Sn (R-3m, no. 166) was studied in DFT (PBEsol), where its average DOS within approximately ±0.2 eV of the Fermi level equals 0.544 states/eV per atom and its mean magnitude of the group velocity on the Fermi surface equals 12.76 10⁵ m/s. Within r2SCAN meta-GGA, 8H-ZnS (P63mc) (started as P63mc) is found to have a volume per atom of 19.6 Å³/atom. As measured, it has a volume of 19.71 Å³/atom (8-layer polytype, diffraction).